Computed values

HSE06 predicts that Hf2Pt6C (Fm-3m) (on the lattice of Hf2Rh6C) has a calculated band gap Eg of 0.0 eV.
LAK gives Al1 Co4 Hf3 (R-3m, #166) (using the Hf3Ru4Al cell parameters) a calculated band gap Eg of 0.0 eV.
HSE06 gives Ga1 Se2 (P1, #1) (+1.6% uniaxial strain parallel to [100]) a calculated band gap Eg of 1.5 eV.
PBEsol predicts that Bi1 Co1 Ti6 (Pm-3, #200) (at 6 GPa) has a calculated band gap Eg of 0.0 eV.
r²SCAN+rVV10 predicts that Sb2CuTe4 (P3m1) has a calculated band gap Eg of 0.0 eV.
GAM gives LaAu2Cd2 (I4/mmm) (on the lattice of LaAu2Zn2) a calculated band gap Eg of 0.0 eV.
When unstrained MnAlGe (P4/nmm) is measured, the band gap is 0 eV (metallic, no gap). rev-vdW-DF2+SOC gives C38-type manganese aluminum germanide (+1% uniaxial strain parallel to [100]) a calculated band gap Eg of 0.0 eV.
PBEsol predicts that Zr4N3 (Cmmm) (+2.4% biaxial strain in the (001) plane) has a calculated band gap Eg of 0.0 eV.
HSE06 predicts that Cs1 O3 Ru1 (R-3m, #166) has a calculated band gap Eg of 0.0 eV.
HSE06 predicts that Ba2 Na2 O2 S4 U1 (P-1, #2) (under biaxial strain of +1.5% in the (001) plane) has a calculated band gap Eg of 2.6 eV.
optB88-vdW gives C1 Ge1 Si6 (Amm2, #38) (+1.5% uniaxial strain parallel to [001]) a calculated band gap Eg of 0.0 eV.
LAK predicts that Ni1 Pd1 Si4 Ta2 (Pm, #6) has a calculated band gap Eg of 0.0 eV.
HSE06 gives I4 Li2 Sn1 (P-1, #2) (P-1 configuration) a calculated band gap Eg of 2.9 eV.
HSE06 predicts that N2 Nb1 Ru1 Zr1 (R3m, #160) has a calculated band gap Eg of 0.0 eV.
PBEsol predicts that Cd4SSeTe2 (Pmm2) has a calculated band gap Eg of 0.4 eV.
HSE06 predicts that Ba1 O5 Sr1 Y2 (P-1, #2) (P-1 chemical order, 0% hetero-pairs) has a calculated band gap Eg of 4.6 eV.